DFT results

compound, space group, system, functional, remark, result, experiment
ordered WS₁.₇₅Te₀.₂₅, P3m1, "neutral missing W atom (site 3 of 4), 36-atom cell", HSE06, -, calculated largest energy gap near the Fermi level 0.739 eV; calculated E_LUMO − E_HOMO 0.739 eV, -
W₂SSeTe₂, P3m1, "Bi replacing Se, 1 in 4", rev-vdW-DF2, -, calculated largest energy gap near the Fermi level 0.403 eV; calculated E_LUMO − E_HOMO 0.000 eV, -
aluminum sulfide (Al₂S₃), Cc, -, HSE06@PBE, -, calculated largest energy gap near the Fermi level 3.976 eV; calculated E_LUMO − E_HOMO 3.976 eV, "Al2S3 (α, P61): band gap 4.1 eV (300 K)"
ordered Mg₀.₅Zn₀.₅O, P6̄m2, "N replacing O (next to 3 Mg and 2 Zn), 25% N", revPBE, "doubtful: the moment doesn't fit the electron count, so bands are partly filled on this k-mesh", calculated largest energy gap near the Fermi level 1.057 eV; calculated E_LUMO − E_HOMO 0.000 eV, "Mg0.5Zn0.5O (alloy, P63mc): band gap 4.5 eV (film)"
molybdenum sulfide selenide (MoSeS), C2/m, "Te replacing S (site 2 of 2), 1 in 8", HSE06@PBE, -, calculated largest energy gap near the Fermi level 1.179 eV; calculated E_LUMO − E_HOMO 1.179 eV, "MoSeS (P3m1): band gap 1.96 eV (film, 1 layer, 13 K, scanning tunnelling spectroscopy)"
cesium nickel chloride (CsNiCl₃), P6₃/mmc, -, HSE06, doubtful, calculated largest energy gap near the Fermi level 4.118 eV, "optical gap 3.51 eV (powder, diffuse reflectance)"
YScAlN₃, P3m1, "Zn replacing Al, 1 in 4", PBEsol, "doubtful: the moment doesn't fit the electron count, so bands are partly filled on this k-mesh", calculated largest energy gap near the Fermi level 0.471 eV; calculated E_LUMO − E_HOMO 0.000 eV, -
ZrO2, Pca21, "neutral O interstitial, 24-atom cell", LDA, -, calculated largest energy gap near the Fermi level 3.303 eV; calculated E_LUMO − E_HOMO 3.303 eV, undoped ZrO2 (P21/c): band gap 5.5 eV